Crystal  Space group  System  Method  Remark  Result  expt.
NdOSe  Cmce  -  r2SCAN+rVV10  4f moments left out  net spin moment 0.0 μB/atom  -
InZn2AgS4  I-4  temperature: 900, bands: hse06, carriers: holes, doping: 19  derived from AMSET without the carriers' screening of phonons (r2SCAN's bands fitted to HSE06's, with spin-orbit coupling), and from the phonons' Boltzmann equation (r2SCAN)  -  peak p-type ZT at 900 K with the lattice thermal conductivity scaled from 300 K 0.903  -
Cd4CsAs3  P4/mmm  (001) surface  DFT (r2SCAN)  -  surface formation energy 0.2 J/m²  -
AlCuTe2  I-42d  -  r2SCANh  -  theoretical VBM–CBM gap 2.3 eV  band gap = 2.06 eV
Ga4PtCe  Cmcm  -  DFT (r2SCAN)  -  mass density 9.01 g/cm³; energy relative to competing phases 33 meV per atom; cohesive energy of the solid 4.23 eV atom⁻¹; total DOS at the Fermi energy 0.44 per eV per atom  -
orthorhombic TiY2O5  -  -  DFT (r2SCAN)  -  clamped-ion dielectric permittivity ε(∞) 4.14  -
Zn2CdS3  Cmc2_1  -  hybrid DFT (HSE06)  -  theoretical minimum direct band gap 2.86 eV; theoretical SOC-corrected band gap 2.84 eV; mass density 4.34 g/cm³; energy relative to competing phases 5 meV per atom  -
BiSc3B4O12  R32  -  DFT (r2SCAN)  -  net spin moment 0.0 μB/atom  -
BeLiP  P4/nmm  -  HSE06 with spin-orbit coupling where it matters, averaged at 300 K, over all directions  -  HSE06 mean hole effective mass m_h* 0.394 mₑ  -
InMg2CuSe4  I-42m  (101) surface  DFT (r2SCAN)  -  surface formation energy 0.5 J/m²  -
MnCrSc  Amm2  -  DFT (r2SCAN)  -  volume 18 Å³ per atom  -
Sc2SbS  R-3m  -  the Boltzmann equation for a metal (on r2SCAN's electron-phonon coupling, with PBEsol's spin-orbit correction)  -  electronic mean free path ℓ at room temperature from r²SCAN, with any spin–orbit coupling correction included 4.5 nm; ρ_ph(300 K) from r2SCAN with any SOC correction 39.37 μΩ-cm; 300 K resistivity of 8-nm-wide square nanowires from r2SCAN, corrected for spin-orbit interaction where applicable 51.5 μΩ-cm; electron transport relaxation time τ_tr at room temperature (Drude model, r2SCAN, incl. any SOC correction) 8.4 fs; electrical resistivity anisotropy ratio (max/min) 1.74; phonon-limited electrical resistivity at room temperature in the lowest-resistivity direction 33.81 μΩ-cm  -
YSe2  Immm  -  DFT (r2SCAN)  -  mass density 5.29 g/cm³; energy relative to competing phases 32 meV per atom; cohesive energy of the solid 4.86 eV atom⁻¹  -
Ge2AsTe6  C2/c  -  r2SCAN+rVV10  -  shear elastic modulus 14 GPa; E-modulus 37 GPa  -
L21 AlVCo2  -  temperature: 300  Boltzmann equation in r2SCAN  -  average frequency-normalised phonon linewidth at room temperature (Boltzmann transport, r2SCAN) 0.30 %; relative coherence contribution to the lattice thermal conductivity at room temperature (BTE, r2SCAN) 1.00 %  -
Dy2Rh3In  P-3m1  -  DFT (r2SCAN)  4f moments left out  net spin moment 0.0 μB/atom  -
V4CuLi3O12  C2  -  hybrid DFT (HSE06)  -  theoretical minimum direct band gap 1.88 eV  -
Ru3YB2  P6/mmm  (21-31) surface  DFT-PBEsol  -  surface formation energy 2.6 J/m²  -
Y2EuO4  Fd-3m  temperature: 300, grain: 20  Boltzmann equation in PET-OMat, on a structure that the potential relaxed and DFT didn't  without scattering by spins  phononic thermal conductivity κ_ph parallel to the crystallographic b axis at room temperature from the BTE with a machine learning potential (MLP) 8.13 W m-1 K-1; κ_L along c at room temperature (MLIP-BTE) 8.13 W m-1 K-1; κ_l,avg (grain size 20 nm, 300 K, MLIP-BTE) 3.14 W m-1 K-1  -
BaLi2SiS4  I-42m  -  hybrid DFT (HSE06)  -  theoretical minimum direct band gap 3.69 eV  -
Ti2SbO2  I4/mmm  -  DFT (r2SCAN)  -  volume 14 Å³ per atom  -
SrHf4S8  C2/m  -  r2SCAN+rVV10  -  theoretical VBM–CBM gap 0.0 eV  -
chalcopyrite ZnSnP2  I-42d  -  Boltzmann equation in r2SCAN  -  relative coherence contribution to the lattice thermal conductivity at room temperature (BTE, r2SCAN) 0.45 %; max-to-min anisotropy ratio of the phonon thermal conductivity at room temperature from r²SCAN BTE calculations 1.03; smallest eigenvalue of the κ_L tensor at room temperature (r2SCAN-BTE) 38.09 W m-1 K-1; average frequency-normalised phonon linewidth at room temperature (Boltzmann transport, r2SCAN) 0.36 %; direction-averaged lattice contribution to the thermal conductivity at room temperature from Boltzmann transport theory at the r2SCAN level 38.44 W m-1 K-1  thermal conductivity = 4.2 W/(m K) (polycrystal, 300 K, flash thermal diffusivity)
Hf2Ta2C3  C2/m  -  DFT (r2SCAN)  -  E_form -0.9 eV atom⁻¹  -